crystal, space group, case, method, remark, result, measured
Pd2Si, I4/mmm, -, DFT-PBEsol, -, average volume per atom 13.8 Å³/atom, Pd2Si (P-62m): volume 13.94 Å³/atom (diffraction)
Mo3S5Te, Cm, -, revTPSS, doubtful: it includes the strain energy of another functional's geometry, E_f -0.79 eV per atom, -
TiAu, P4/mmm, -, N12, -, average volume per atom 16.4 Å³/atom, TiAu (Pm-3m): volume 17.23 Å³/atom (diffraction)
CaMgTl2Br3Cl3, P1, -, DFT-PBEsol, -, longitudinal wave speed c_L in a polycrystal 2.908 km/s; polycrystalline transverse sound velocity 1.496 km/s; Debye temperature (elastic) 164.0 K, -
SrPt2Au3, P6/mmm, -, DFT-PBEsol, -, D(E) averaged from about 0.2 eV below to about 0.2 eV above E_F 0.447 states/eV per atom; Hill-averaged shear modulus G_H 49.66 GPa; E_Hill 132.9 GPa; C11 178.3 GPa; C12 96.58 GPa; C13 114.1 GPa, -
Ta3C2Si, P63/mmc, -, vdW-DF2, -, D(E) averaged from about 0.4 eV below to about 0.4 eV above E_F 0.484 states/eV per atom, -
HgGeF6, R-3, -, DFT-r2SCAN, -, static k value 7.1, -
Ni3In, I4/mmm, -, MS-PBEl, -, average volume per atom 12.6 Å³/atom, -
Ga3N2As, P3m1, "+2% biaxial strain in the (10-10) plane, other dimensions held", PET-MAD-S 1.6 (machine-learned potential), -, minimum optical phonon frequency ω_min at the Γ point (imaginary modes negative) 44.23 cm⁻¹, -
Au2Sn, P4/nmm, -, SCAN+rVV10, -, E_f -0.09 eV per atom, -
MgSn2Te3, P-3m1, -, DFT-PBEsol, -, K_0 48 GPa, -
IrPdO4, Cmmm, +1.5% biaxial strain in the (001) plane, DFT-r2SCAN, -, average volume per atom 11.0 Å³/atom, -
CaSrBiAsO6, R3, -, HSE06+BSE, -, binding energy E_b of the lowest-energy direct exciton 0.404 eV; energy of the lowest optically active exciton 3.486 eV; index of refraction at 589 nm (excitons included) 2.339, -
MgAg2Se4, I41/a, -, DFT-HSE06, -, average volume per atom 22.5 Å³/atom, -
Sr2IrBiO6, P-1, -, DFT-PBEsol, not the ground state, minimum optical phonon frequency ω_min at the Γ point (imaginary modes negative) 82.70 cm⁻¹, -
Ca2ZnTe3, P-3m1, -, DFT-r2SCAN, -, calculated bandgap 1.18 eV, -